Simulation summary

compound & space group & system & theory & remark & result & experimental value \\
\hline
Sr3ZnO4 & No. 221 & - & TM & - & volume per atom 15.7 A^3/atom & - \\
Ti2Ru7 & No. 69 & uniaxial [001] strain of +1% & HSE06 & - & volume per atom 14.4 A^3/atom & - \\
Cs2RhF5 & No. 123 & - & SevenNet-0 (machine-learned potential) & without LO-TO splitting & ω_max(Γ) 492 cm⁻¹ & - \\
Sb2Ga2NAs3 & No. 156 & - & r2SCAN & - & calculated density 5.114 g cm⁻³; average nearest-neighbor distance 2.424 Å; length of lattice vector a 3.666 Å; lattice parameter c 17.34 Å; mean first-shell distance at the Sb site 2.835 Å & - \\
Sr2RuAlSe6 & No. 225 & - & HSE12s & - & largest atomic spin magnetic moment 1.056 μ_B & - \\
PdPt4 & No. 12 & uniaxial [010] strain of +0.5% & SevenNet-l3i5 (machine-learned potential) & - & volume per atom 15.7 A^3/atom & - \\
C10H6Te2 & No. 2 & - & HSE06+D3 & - & calculated Eg (direct) 2.913 eV; direction-averaged hole mass mh (harmonic mean) 2.135 m₀ & - \\
Heusler ZrCo2Al & - & - & LDA & doubtful & volume per atom 13.0 A^3/atom & - \\
CsBrF2 & No. 166 & using the CsClF2 cell parameters & SCAN & - & calculated Eg (direct) 3.878 eV & - \\
Cd2SnGeAs4 & No. 40 & - & PBEsol & - & volume per atom 26.7 A^3/atom & - \\
Ba7Bi3O2 & No. 139 & - & r2SCAN & - & heat of formation -1.71 eV/atom & - \\
Sc4AsTe4 & No. 12 & - & r2SCAN & - & volume per atom 26.6 A^3/atom & - \\
Mn4SnSe8 & No. 166 & ferromagnetic & rMS-RPBEl & - & mean density of states in a window of roughly ±0.4 eV centred on EF 0.346 states/eV per atom; spin polarization near the Fermi level 88.21 %; largest atomic spin magnetic moment 4.061 μ_B & - \\
CoNiSi & No. 62 & 15 GPa & r2SCAN & - & maximum distance from Co to its first-shell neighbors 2.606 Å; volumetric strain -5.505 % & - \\
MgIrRuNiC & No. 47 & - & PBEsol+SOC & - & calculated band-gap energy 0.00 eV & - \\
Hf4GaGeC2 & No. 187 & - & PBEsol & - & heat of formation -0.86 eV/atom & - \\
C4H10N12O8 & No. 15 & - & rVV10 & doubtful: the k-points may have missed a band edge, or a crossing of bands & direction-averaged hole mass mh (harmonic mean) 2.358 m₀ & - \\
Ni3Cd & No. 139 & collinear AFM, moments changing sign from one (100) plane to the next & BEEF-vdW & doubtful: it includes the strain energy of another functional's geometry & ΔE relative to the ferromagnetic (FM) start 4.12 meV per Ni atom & - \\
SnSO3 & P21/m & - & r2SCAN & doubtful & conventional unit cell angle β 107.8 ° & - \\
TiAg5 & No. 123 & - & PBEsol & - & heat of formation 0.02 eV/atom & - \\
MgCuZn4O6 & No. 143 & - & HSE06 & - & net magnetization 0.08 μB/atom & - \\
In4Sn3 & No. 166 & - & MS1 & - & mean density of states in a window of roughly ±0.2 eV centred on EF 0.533 states/eV per atom & - \\
InGaAl8As4P6 & Pm & -0.75% biaxial strain in the (001) plane & HSE06 & - & maximum distance from Al to its first-shell neighbors 2.463 Å; out-of-plane strain ε⊥ for the (001) orientation 0.314 % & - \\
L21 TiPd2Al & - & - & r2SCAN & - & heat of formation -0.78 eV/atom & - \\
C8H28F10N4O2Ti2 & No. 14 & 2.5 GPa & PBEsol & not the ground state & net magnetization 0.04 μB/atom & - \\
KCaSn2O6 & No. 65 & - & PBEsol & - & volume per atom 13.2 A^3/atom & - \\
PdPt2PTe & No. 11 & - & LDA & - & mean density of states in a window of roughly ±0.2 eV centred on EF 0.436 states/eV per atom & - \\
Cu2ZnSiSe4 & Pmn21 & at 1 GPa & r2SCAN & - & length of lattice vector a 7.704 Å; lattice constant b 6.737 Å; lattice parameter c 6.427 Å; calculated density 5.340 g cm⁻³; average nearest-neighbor distance 2.332 Å; smallest first-neighbour distance of zinc 2.426 Å & Cu2ZnSiSe4 (Pmn21): a = 7.83, b = 6.737, c = 6.449 Å (295 K, X-ray powder diffraction, on the paper's own axes); Cu2ZnSiSe4 (orthorhombic, Pmn21) at ambient pressure: density = 5.22 g/cm³ (experimental density) \\
LuZrN2 & No. 123 & - & rMS-RPBEl & - & volume per atom 12.7 A^3/atom & - \\
Mn2MoN & No. 160 & - & LDA & doubtful: it includes the strain energy of another functional's geometry & total energy with respect to the P-6m2 structure 46.45 meV/atom & - \\
IrSn4 & No. 68 & (010) biaxial strain, ε = -2.4% & PBEsol & doubtful & mean density of states in a window of roughly ±0.2 eV centred on EF 0.327 states/eV per atom & - \\
Zn7CuO8 & P4/mmm & +2% biaxial strain in the (110) plane, other dimensions held & r2SCAN & - & mean density of states in a window of roughly ±0.4 eV centred on EF 0.075 states/eV per atom; spin polarization near the Fermi level -81.62 %; largest atomic spin magnetic moment 0.641 μ_B; average in-plane stress (tensile positive) 8.076 GPa & - \\